Calculated properties

In4Al2B2Sb3As5 in Pm | DFT-LDA | volume: 24.0 Å³/atom
MgCd2Zn3Se6 in P31m, +1.2% uniaxial strain along [1-100] | DFT-LDA | volume: 24.0 Å³/atom
ScBiSb2Te6, 2D form, +0.5% in-plane biaxial strain | DFT (PBEsol) (remark: doubtful) | ionization potential: 4.90 eV
W2MoS6, sheet, +1.2% uniaxial strain along a shortest lattice vector | GFN1-xTB (tight binding) | electron effective mass: 0.46 m_e
YErCoGe2 in C2/m | DFT (PBE) | formation energy: -0.76 eV/atom
In3GaP3Sb in Pmm2 | PET-OMat-S (machine-learned potential) | bulk modulus: 53 GPa
Cd2ZnCl6, 2D form | HSE06@PBE | electron affinity: 3.60 eV
HgMg2SeTe2 in I-4m2 | PBEsol+D3(BJ) | lowest optical phonon at the zone centre (negative if imaginary): 20.78 cm⁻¹
Mg5ZnO6 in C2/m, (001) biaxial strain, ε = +2% | rigid-ion Morse (force field) | volume: 9.7 Å³/atom
WHfS3Se in P3m1 | r2SCAN+D3(BJ) | density: 7.268 g/cm³ | mean distance to the nearest neighbour: 2.496 Å | lattice constant a: 3.373 Å | lattice constant c: 12.46 Å | mean distance from the Hf site to its 6 nearest neighbours: 2.512 Å
Ga4TeSe3 in P3m1, uniaxial strain ∥ [1-100]: +1.5% | PBE+D3(BJ) | volume: 26.1 Å³/atom
MgZn2O3 in P3m1, +0.75% biaxial strain in the (0001) plane | SCAN | computed smallest direct gap: 1.623 eV [experiment: MgZn2O3 (alloy, P63mc): band gap = 3.99 eV (film, optical transmission)]
MgGaAlO4 in Imma, (001) biaxial strain, ε = +3% | DFT (PBEsol) | hole mass (harmonic mean over directions): 1.512 m_e | energy relative to the unstrained cell: 11.20 meV/atom | mean in-plane stress, positive in tension: 5.971 GPa
CoPt in Pm-3m | SevenNet-l3i5 (machine-learned potential) | volume: 13.6 Å³/atom [experiment: CoPt (P4/mmm): volume = 13.34 Å³/atom (diffraction)]
Hg2Mg3S4Se in R3m | PET-MAD-S 1.6 (machine-learned potential) | volume: 24.7 Å³/atom
In2GaSb3 in Imm2 | DFT (r2SCAN) | electron effective mass: 0.02 m_e
Y2O3 in R-3c, (0001) biaxial strain, ε = +0.75% | DFT (PBE) | electron effective mass: 0.50 m_e
Pd3Ir in Pm-3m | DFT (PBEsol) (remark: doubtful) | mean Fermi velocity: 3.245 10⁵ m/s
AgAu2N in P4/mmm | SCAN | volume: 19.3 Å³/atom
Ti2RuAl3 in I-4m2 | DFT (PBEsol) | volume: 15.3 Å³/atom
Ag3Pt in Pm-3m, +1.5% biaxial strain in the (001) plane | PET-OMAD-S (machine-learned potential) | volume: 16.2 Å³/atom
LiMnRhO4 in Imma, uniaxial strain ∥ [100]: +2% | PET-OMat-S (machine-learned potential) | volume: 10.8 Å³/atom
Rb2ThF6 in P-62m, same cell size and shape as K2ThF6 | SevenNet-0 (machine-learned potential) | elastic constant C44: 18.65 GPa | Poisson's ratio (Hill average): 0.352 | longitudinal speed of sound in a polycrystal: 3.955 km/s | transverse speed of sound in a polycrystal: 1.891 km/s | elastic Debye temperature: 248.6 K
IrBC in P63mc | PET-OMat-S (machine-learned potential) (remark: without LO-TO splitting) | highest zone-center phonon: 1083 cm-1
beta-HGaO2 in Pmn21, external pressure of 10 GPa | DFT (PBE) | lattice constant a: 2.957 Å | lattice constant b: 4.275 Å | lattice constant c: 4.875 Å | density: 5.536 g/cm³ | mean distance to the nearest neighbour: 1.373 Å | mean distance from the Ga site to its 6 nearest neighbours: 1.995 Å [experiment: HGaO2 (phase not stated) at ambient pressure: density = 5.23 g/cm³ (orthorhombic)]
perovskite LuCrO3, +3% equibiaxial strain in (001), other strain components zero | DFT (PBEsol) (remark: not the ground state) | largest spin moment on one atom: 2.363 μB | mean in-plane stress, positive in tension: 13.10 GPa [experiment: unstrained LuCrO3 (orthorhombic perovskite, Pnma): ordered moment = 2.5 μB (for Cr, neutron diffraction)]
CdI2, sheet, +2.25% biaxial strain in its plane | DFT (PBE) | lowest optical phonon at the zone centre (negative if imaginary): 44.44 cm⁻¹
TaW3N4 in Amm2, (001) biaxial strain, ε = -1% | DFT (PBE) | volume: 10.4 Å³/atom
AgAl in Pmmn | MACE-MPA-0 (machine-learned potential) (remark: without LO-TO splitting) | highest zone-center phonon: 255 cm-1
MgPdO2 in Pmna | DFT (PBE) | volume: 12.4 Å³/atom
PtSe2, 2D form, uniaxial strain of -2.4% in the sheet plane, transverse to the shortest primitive vector | GFN1-xTB (tight binding) (remark: doubtful) | electron effective mass: 0.43 m_e
BaSrFeBiO6 in F-43m, +2.4% biaxial strain in the (001) plane | MACE-MPA-0 (machine-learned potential) (remark: not the ground state) | volume: 14.8 Å³/atom